Calculated properties

## TiNbS3Se [Cm]
HSE06 results
computed energy band gap: 0.00 eV

## orthorhombic Au3SeF2 [Immm]
r²SCAN results
electronic density of states near the Fermi level (within about 0.2 eV): 0.207 states/eV per atom

## YHfAu4 [P4/mmm]
rev-vdW-DF2 results
electronic density of states near the Fermi level (within about 0.2 eV): 0.332 states/eV per atom

## CuBSSe [Cc]
HSE06 results
computed energy band gap: 2.37 eV

## tetragonal molybdenum silicide Mo2Si [I4/mcm]
r²SCAN results
density: 8.440 g/cc
average nearest-neighbor distance: 2.521 Å
a: 5.933 Å
c-axis lattice parameter: 4.918 Å
mean bond length at the Mo site for 15-fold coordination: 2.912 Å

## KTaO3 [Pm-3m], +1.5% uniaxial strain along [110]
WC results
computed direct band gap: 2.656 eV
measured: unstrained KTaO3 (Pm-3m): smallest direct gap 4.15 eV (295 K, spectroscopic ellipsometry)

## orthorhombic SrCaMgPAs [Cmc21]
LDA results
effective mass of electrons: 0.31 mₑ

## orthorhombic antimonic oxide [Fdd2], (001) in-plane biaxial strain of -1%
r²SCAN+D3(BJ)-ATM results
average high-frequency dielectric constant: 3.866
long-wavelength refractive index n_∞ averaged over polarisation directions: 1.966
measured: unstrained Sb2O5 (C2/c): refractive index 2 (at 589 nm)

## monoclinic Cd2Be4SOTe4 [C2]
GGA-PBEsol results
softest optical mode frequency at q = 0 (negative if unstable): -224.1 cm-1

## orthorhombic InAl3P2As2 [Pmm2]
GGA-PBEsol results
V/N: 22.8 Å3/atom

## cubic rubidium barium arsenide RbBaAs [F-43m]
HSE06 results
effective mass of electrons: 0.24 mₑ

## cubic IrPdCuAl intermetallic [F-43m]
N12 results
softest optical mode frequency at q = 0 (negative if unstable): 146.5 cm-1